formula, space group, system, method, remark, result, measured
ZrSi5N8, "Pm, no. 6", -, HSE06@PBE, -, calculated electronic band gap 4.10 eV, -
CdZnSe2, "P3m1, no. 156", P = 2 GPa, PET-MAD-S 1.6 (machine-learned potential), -, lowest optical phonon frequency at Γ (imaginary shown as negative) 39.63 cm⁻¹, -
Ba2TiSnO6, "P4/mmm, no. 123", -, DFT (PBEsol), -, enthalpy of formation -2.74 eV/atom, -
L10 TiGa, -, +1.6% (001) biaxial strain, SevenNet-0 (machine-learned potential), -, strain energy 2.631 meV/atom; mean in-plane stress (negative in compression) 1.540 GPa, -
NaP, "P4/mmm, no. 123", -, MACE-MPA-0 (machine-learned potential), -, average volume per atom 18.4 Å3/atom, NaP (P212121): volume = 21.60 Å³/atom (diffraction)
Bi2O2Se, I4/mmm, -, DFT (PBE), -, elastic stiffness c33 113.9 GPa; elastic stiffness c44 9.45 GPa, -
Nb5O12, "C2, no. 5", -, MACE-MPA-0 (machine-learned potential), doubtful: it relaxed to a cell whose proportions differ from the given one's by over 8%, average volume per atom 16.9 Å3/atom, -
Bi2TiAlO6, "P4/mmm, no. 123", P = 3 GPa, DFT (PBE), -, volumetric change -1.597 %, -